Computed values

compound & space group & system & method & calculated electronic band gap [eV] & experiment \\
\hline
monoclinic Zn2BiNbN4 (zinc bismuth niobium nitride) & Pm & - & DFT-PBE & 0.84 & - \\
tetragonal CaCdO2 (calcium cadmium oxide) & P4/mmm & - & HSE06@PBE & 1.66 & Cd0.5Ca0.5O (alloy, Fm-3m): optical gap 2.83 eV \\
CrAs & P63/mmc & - & optB88-vdW & 0.00 & CrAs (Pnma): band gap 0 eV (a metal, no gap) \\
10H-SiC & P3m1 & +2% uniaxial strain along [0001], other dimensions held & PBE+D3(BJ) & 1.92 & unstrained SiC (4H, P63mc): band gap 3.26 eV (below 5 K) \\
monoclinic Sn4S5TeSe2 & Cm & - & DFT-PBEsol & 0.00 & - \\
trigonal WMo2ReS8 (tungsten molybdenum rhenium sulfide) & P3m1 & (0001) in-plane biaxial strain of -1% & optB88-vdW & 0.00 & - \\
tetragonal CrNbO4 (chromium orthoniobate) & I-4m2 & (110) in-plane biaxial strain of +0.5% & LDA+U & 0.75 & unstrained CrNbO4 (alloy, P42/mnm): band gap 2.39 eV (UV-vis diffuse reflectance) \\
rhombohedral perovskite lanthanum aluminium oxide & - & - & HSE06@PBE & 5.94 & band gap 5.6 eV (perovskite) \\